crystal	space group	case	theory	remark	result	experimental value
LiPd2Sn	-	(110) film, about 9 Å thick, with Zn for the outermost Sn	AM05	-	work function 3.7 eV	-
GaInPAs	Pmm2	Zn substitutional on Ga (Zn_{Ga}), in-plane biaxial strain of -1%, (100)-oriented ({100} in the tetragonal setting), 1 of 8 sites doped	DFT (PBE)	-	lattice constant a 4.097 Å; lattice constant b 4.129 Å; lattice constant c 5.821 Å; mean distance from the doped site to its 4 nearest neighbours 2.442 Å; change in volume per atom -0.149 %	-
Ga2RbCsS4	C2	neutral Rb-on-Cs antisite defect (Rb_{Cs}), 32-atom supercell, referenced to the pure elements	MACE-MPA-0 (machine-learned potential)	-	formation energy 0.2 eV	-
AlInNSb	P3m1	neutral Sb-on-Al antisite defect (Sb_{Al}), 36-atom supercell, referenced to the pure elements	DFT (PBEsol)	doubtful	formation energy 2.0 eV	-
Ru2Si	Pnma	(001) surface, 11.1 Å film	DFT (PBE)	-	density of states within about 0.2 eV of the Fermi level 0.825 states/eV per atom	-
AlCoRhTi	P4mm	(110) face, 4.2 Å thick film	DFT (PBE)	-	work function 4.6 eV	-
tetragonal SnF2	-	(001) face, 10.3 Å thick film	DFT (PBEsol)	-	ionization energy 5.5 eV	-
FeB-type TiSi	-	Nb substitutional on Ti (Nb_{Ti}), 6.25% Nb doping	DFT (PBE)	-	lattice constant a 6.532 Å; lattice constant b 3.653 Å; lattice constant c 5.014 Å; mean distance from the doped site to its 7 nearest neighbours 2.652 Å; change in volume per atom 0.226 %	-
Janus SnSSe	-	2D slab, 2-layer	PBE+D3(BJ)	-	cleavage energy 0.4 J/m²	-
alpha-GeTe	R3m	Ga substituting for Ge, 1 in 16	DFT-LDA	doubtful: it includes the strain energy of another functional's geometry	substitution energy -0.1 eV	-
ordered Zr0.5Ti0.5O2	Pmma	-	hybrid DFT (HSE06)	-	calculated smallest direct gap 3.643 eV	Zr0.5Ti0.5O2 (alloy, Pbcn): band gap 3.65 eV (diffuse reflectance at room temperature)
Sn2HfTe3S2Se	-	2D slab	DFT (PBEsol)	-	formation energy -0.5 eV per atom	-
ferroelectric TaLiO3	R3c	-	DFT (PBE)	-	volume 11 Å³ per atom	volume 10.57 Å³/atom (293 K, diffraction)
CaBe2Ge2-type Ir2LaSi2	-	(100) face, 6.3 Å thick film	PET-OMat-S (machine-learned potential)	-	surface energy 1.4 J/m²	-
AuI	P42/ncm	sheet, 1 layer	HSEsol	-	calculated band gap 2.6 eV	-
NiPd	-	(110) film, about 8 Å thick ({100} on the underlying cubic axes), with Co for the outermost Ni	DFT (PBEsol)	-	magnetic moment 0.9 μB per atom	-
AlGa4P4As	Cm	neutral As-on-P antisite defect (As_{P}) (site 1 of 4), periodic cell with 30 atoms	PBE0@PBE	-	calculated widest gap near the Fermi level 2.769 eV; calculated gap between filled and empty levels 2.769 eV	-
t-Te	-	(0001) face, 4.0 Å thick film	DFT (PBEsol)	-	surface energy 0.6 J/m²	-
Sc3InAl2Sb6	P4mm	neutral Al vacancy (site 1 of 2), 48-atom cell, from the pure elements	DFT-LDA	doubtful: it includes the strain energy of another functional's geometry	formation energy 0.6 eV	-
InAl3PAs3	Pmm2	-	DFT (PBE)	-	shear modulus (Hill average) 37.41 GPa; Young's modulus (Hill average) 94.30 GPa; energy of mixing from In4PAs3 and Al4PAs3 in the Pmm2 structure 11.06 meV/atom; Poisson's ratio (Hill average) 0.260; Vickers hardness (empirical estimate) 5.649 GPa; longitudinal speed of sound in a polycrystal 5.457 km/s	-
ordered W0.5Mo0.5N	Cm	neutral Mo-site vacancy (V_{Mo}) (site 2 of 2), 24-atom supercell, referenced to the pure elements	PET-OMat-S (machine-learned potential)	-	formation energy -1.0 eV	-
CaF2-type NiSi2	-	(111) face, 15.7 Å thick film	DFT (PBE)	-	work function 4.6 eV	NiSi2 (Fm-3m): work function 5.03 eV
Co3IrGa12	Amm2	-	DFT-LDA	doubtful: it includes the strain energy of another functional's geometry	energy of mixing from IrGa3 and CoGa3 in the P42/mnm structure -1.735 meV/atom	-
AlGa2InAs4	P-4m2	neutral In-site vacancy (V_{In}), 64-atom supercell, referenced to the pure elements	DFT (PBEsol)	-	formation energy 2.7 eV	-
SnPdAg2	P3m1	(11-20) face, 7.7 Å thick film	DFT (PBEsol)	doubtful	density of states within about 0.2 eV of the Fermi level 0.326 states/eV per atom	-
GdYSb2	R-3m	neutral Y vacancy, 28-atom cell, from the pure elements	PET-OMat-S (machine-learned potential)	-	formation energy 4.7 eV	-
Ni	Fm-3m	-	r2SCAN+rVV10	doubtful: the average over energy may be far from the value at the Fermi level itself, and can even change the other way	density of states within about 0.4 eV of the Fermi level 1.169 states/eV per atom	-
PbCaBa2O	P4/mmm	-	PBE+D3(BJ)	-	volume 30 Å³ per atom	-
VSnH	P-6m2	(11-20) surface, 8.1 Å film	revPBE	-	work function 3.7 eV	-
A15 AlNb3	Pm-3n	Ge substitutional on Al (Ge_{Al}), 1 in every 8 substituted	DFT (r2SCAN)	-	lattice constant a 5.176 Å; mean distance from the doped site to its 12 nearest neighbours 2.872 Å; change in volume per atom -0.216 %	-
SnTiSrBaO6	Pmmm	-	DFT (r2SCAN)	doubtful	electron effective mass 3.46 electron masses	-
Li2Ag5	C2/m	-	DFT (PBEsol)	-	volume 16 Å³ per atom	-